ScZnGe in P-62m by LDA -> mean density of states in a window of roughly ±0.2 eV centred on E$_{F}$ 0.790 states/eV per atom
intermetallic TiAl$_{2}$ in Cmcm by GGA-PBEsol -> mean atomic volume 15.8 Å³ per atom [measured: TiAl2 (Cmmm): volume = 16.09 Å³/atom (diffraction)]
SiGe in P-3m1 by LDA -> mean atomic volume 20.8 Å³ per atom
ZrTi$_{3}$O$_{8}$ (zirconium titanium oxide) in C222, +3% [001] uniaxial strain by GGA-PBEsol -> a 5.334 Å, b-axis lattice constant 9.775 Å, c lattice constant 5.576 Å, D$_{calc}$ 4.144 g/cc, average distance from each atom to its closest neighbor 1.950 Å, distance from zirconium to the closest atom in its first coordination shell 2.053 Å
thallium bismuth diselenide (TlBiSe$_{2}$) in R$\bar{3}$m by r²SCAN -> mean atomic volume 30.2 Å³ per atom
Tm2Mn4NiB4 in C2/m by GGA-PBE -> mean atomic volume 12.3 Å³ per atom
natisite-type TiLi$_{2}$GeO$_{5}$, under 10 GPa by GGA-PBEsol -> ΔV/V -8.424 %
Sr$_{2}$TiRuO$_{6}$ (strontium titanium ruthenium oxide) in I4/m, ε$_{biax}$ = +1.6% in the (001) plane by GGA-PBE -> strain perpendicular to the (001) plane -1.110 %
rhombohedral bismuth iron oxide in R3c, ε$_{biax}$ = -0.75% in the (0001) plane by GGA-PBE -> magnetization M 0.00 μ_B/atom [measured: BiFeO3 (perovskite): saturation moment per atom = 0.01 μB (in a saturating field, 5 K, weak ferromagnetism of canted antiferromagnet, epitaxial film, SQUID magnetometry)]
KNbO3 in P4mm, -1% uniaxial strain along [100] by PET-OMat-S (machine-learned potential) -> strain energy E$_{s}$ 1.084 meV per atom, axial stress under uniaxial loading (tensile positive) -2.348 GPa
chalcopyrite magnesium silicon arsenide by r²SCAN+D3(BJ) -> mean atomic volume 23.0 Å³ per atom
thallium indium sulfide-III in P6$_{3}$/mmc by AM05 -> calculated direct gap E$_{g}$,dir 1.174 eV [measured: TlInS2 (layered, C2/c): smallest direct gap = 2.58 eV (10 K, absorption and reflection spectroscopy)]